* Ba2LaTaO6 (R-3), -1.5% biaxial strain in the (11-20) plane: DFT (r2SCAN) volume 15.9 Å³ per atom
* Sr2CaGa2As4 (#12): DFT (r2SCAN) volume 25.3 Å³ per atom
* L12 LaSn3 (Pm-3m): DFT (PBEsol) volume 26.5 Å³ per atom [measured: volume = 27.34 Å³/atom (diffraction)]
* Ru6In5P (#71): DFT (r2SCAN) volume 15.8 Å³ per atom
* Pd4AuCuSn4 (#6): DFT (r2SCAN) volume 18.9 Å³ per atom
* PbTaNO2 (#123): DFT (r2SCAN) volume 13.4 Å³ per atom
* W2N3Cl3 (#6): r2SCAN+rVV10 volume 16.8 Å³ per atom
* CaIn3 (#221): DFT (PBEsol) volume 24.9 Å³ per atom
* TaSnS4 (#187): r2SCAN+D3(BJ) volume 21.0 Å³ per atom
* HfZr2Rh3 (#71), (001) in-plane biaxial strain of -0.5%: DFT (PBEsol) volume 17.5 Å³ per atom
* Ti3Pt4 (#139): hybrid DFT (HSE06) volume 15.8 Å³ per atom
* In5GaSb6 (P3m1): DFT (r2SCAN) volume 34.2 Å³ per atom
* C14H14N4O6 (#2), under uniaxial strain of -2.4% in the [010] direction: PET-OMat-S+D3(BJ) (machine-learned potential) volume 8.8 Å³ per atom [measured: unstrained C14H14N4O6 (P-1): volume = 9.09 Å³/atom (100 K, diffraction)]
* WV4 (#87): DFT (PBEsol) volume 13.6 Å³ per atom
* LaAu2Sn (#166): DFT (PBEsol) volume 22.7 Å³ per atom
* Ga7N5P2 (I-4m2): DFT (PBEsol) volume 13.5 Å³ per atom
* Nb3MnO6 (#182): DFT (r2SCAN) volume 12.2 Å³ per atom [measured: Nb3MnO6 (Immm): volume = 11.77 Å³/atom (298 K, diffraction)]
* RbAu2As (#63): PET-MAD-S 1.6+D3(BJ) (machine-learned potential) volume 29.8 Å³ per atom
* ordered BaNa2SnSe0.5S2.5Te (#8): PET-OMat-S+D3(BJ) (machine-learned potential) volume 27.1 Å³ per atom
* MgSiAsP (#9), ordered, space group P1, 67% unlike pairs: hybrid DFT (HSE06) volume 22.0 Å³ per atom
* Hf3ScBi2As2 (#156): PET-OMAD-S (machine-learned potential) volume 22.0 Å³ per atom
* BeAg2GeSe4 (C2): DFT (r2SCAN) volume 23.0 Å³ per atom
* Y2Zn17 (#166), (0001) in-plane biaxial strain of +2.4%: BEEF-vdW volume 17.1 Å³ per atom [measured: unstrained Y2Zn17 (R-3m): volume = 16.07 Å³/atom (diffraction)]
* PtCuGaCd (F-43m): hybrid DFT (HSE06) volume 15.5 Å³ per atom
* ordered Mg0.25Hg0.5Zn0.25Te (#160): SCAN+rVV10 volume 32.1 Å³ per atom
* ZrAg3 (#221): DFT (r2SCAN) volume 19.0 Å³ per atom
* ordered In0.5Ga0.25Al0.25Sb (#38), (001) in-plane biaxial strain of +1%: DFT (PBEsol) volume 32.0 Å³ per atom
* RbBrCl2 (#166), (0001) in-plane biaxial strain of +1%: DFT (PBEsol) volume 29.9 Å³ per atom
* CeRhIn (#189), (0001) in-plane biaxial strain of -0.75%: PET-OMat-S (machine-learned potential) volume 22.0 Å³ per atom
* Pb5HgS6 (C2/m): hybrid DFT (HSE06) volume 25.8 Å³ per atom
* GeSi13 (#8), under uniaxial strain of -0.8% in the [010] direction: DFT (PBEsol) volume 20.2 Å³ per atom
* Pb3S2Br2 (#12): MS1 volume 33.6 Å³ per atom